Q: What does DFT (PBE) give for cubic SiO2 [#217]?
A: The volume is 19.3 Å³ per atom.
Measurements on SiO2 (P3221) find a volume of 12.56 Å³/atom (diffraction).

Task: estimate the r2SCAN meta-GGA result for tetragonal MoTc2Ga2Ge4 [#139] (no spin).
Answer: volume 14.6 Å³ per atom

Q: What does r2SCAN meta-GGA give for tetragonal ZrFe2H4 [#88]?
A: The volume is 8.0 Å³ per atom.

Q: What does r2SCAN meta-GGA give for Mg3SbN [P63/mmc]?
A: The volume is 17.8 Å³ per atom.

Q: What does r2SCAN+rVV10 give for KYSe2 [R-3m]?
A: The volume is 28.6 Å³ per atom.

Q: What does r2SCAN meta-GGA give for Mg3SeO6 [R-3]?
A: The volume is 10.2 Å³ per atom.

Q: What does r2SCAN meta-GGA give for monoclinic MnNbO4 [#12]?
A: The volume is 12.8 Å³ per atom.

Task: estimate the r2SCAN+U result for orthorhombic FeO [#71].
Answer: volume 10.2 Å³ per atom
In experiments on FeO (R-3m), the volume is 10.07 Å³/atom (8 K, diffraction).

Task: estimate the r2SCAN+D4 result for monoclinic SiH4F2·H2O [#4].
Answer: volume 11.8 Å³ per atom

Q: What does r2SCAN+D4 give for (C2H4O2)2(Cl2) [P-1]?
A: The volume is 11.6 Å³ per atom.

Q: What does r2SCAN meta-GGA give for triclinic CdCrO3(SO4) [#2]?
A: The volume is 17.5 Å³ per atom.

Task: estimate the r2SCAN meta-GGA result for hexagonal K2OsNbO6 [#186].
Answer: volume 13.9 Å³ per atom

Task: estimate the r2SCAN meta-GGA result for Sc2V3Si4 [P21/c].
Answer: volume 14.8 Å³ per atom

Q: What does HSE06 hybrid DFT give for orthorhombic K2AgSb [#63]?
A: The volume is 35.0 Å³ per atom.
In experiments on K2AgSb (C2221), the volume is 33.97 Å³/atom (diffraction).

Task: estimate the r2SCAN meta-GGA result for hexagonal PaN [#194].
Answer: volume 15.3 Å³ per atom

Q: What does r2SCAN meta-GGA give for BaCd2Sn2 [I4/mmm]?
A: The volume is 29.7 Å³ per atom.